When MgAl2Se4 (I-42m) (+1.5% equibiaxial strain in (001)) is calculated with DFT (r2SCAN), the volume is 25.7 Å³ per atom.

We ran PET-OMat-S (machine-learned potential) on Ge3Si11 (I-4m2) and found that its volume is 21.0 Å³ per atom.

When Ba2BN2I (R-3m) is calculated with DFT (PBEsol), the volume is 26.2 Å³ per atom.

When ordered Cd0.5Zn0.5SnSb2 (I-4) (pressurized to 4.5 GPa) is calculated with Hartree-Fock+SOC, the volume is 32.4 Å³ per atom.

We ran CHGNet 0.3.0 (machine-learned potential) on AgAlO2 (silver aluminum oxide) (P63/mmc) (-1.5% equibiaxial strain in (11-20)) and found that its volume is 11.2 Å³ per atom. In the lab, unstrained AgAlO2 (P63/mmc) shows a volume of 11.09 Å³/atom (diffraction).

We ran GFN1-xTB (tight binding) on NbWSSe3 (P3m1) (pressurized to 2 GPa) and found that its volume is 17.2 Å³ per atom.

We ran DFT (r2SCAN) on Rb2ZrClI2Br3 (Fmm2) and found that its volume is 37.5 Å³ per atom.

We ran MACE-MPA-0 (machine-learned potential) on Ag3PdNi (P2/m) (pressurized to 16 GPa) and found that its volume is 14.5 Å³ per atom.

We ran r2SCAN+SOC on Hf4AlPC2 (P-6m2) and found that its volume is 15.8 Å³ per atom.

When Pb4CdSTe4 (R-3m) (pressurized to 2 GPa) is calculated with CHGNet 0.3.0 (machine-learned potential), the volume is 30.9 Å³ per atom.

When SrCa2LiN (P4/mmm) is calculated with LAK, the volume is 27.1 Å³ per atom.

When BN (boron nitride) (Fmm2) is calculated with r2SCAN+rVV10, the volume is 8.9 Å³ per atom. Experimentally, BN (F-43m) has a volume of 5.91 Å³/atom (diffraction).

We ran r2SCAN+SOC on W2IrPt (Pmmm) and found that its volume is 15.1 Å³ per atom.

We ran DFT (r2SCAN) on Rb3NbSe3Te (R3m) and found that its volume is 37.9 Å³ per atom.

We ran DFT (r2SCAN) on RhCu (P4/nmm) and found that its volume is 12.7 Å³ per atom.

We ran SevenNet-0 (machine-learned potential) on CaInFeF6 (P3m1) and found that its volume is 15.7 Å³ per atom.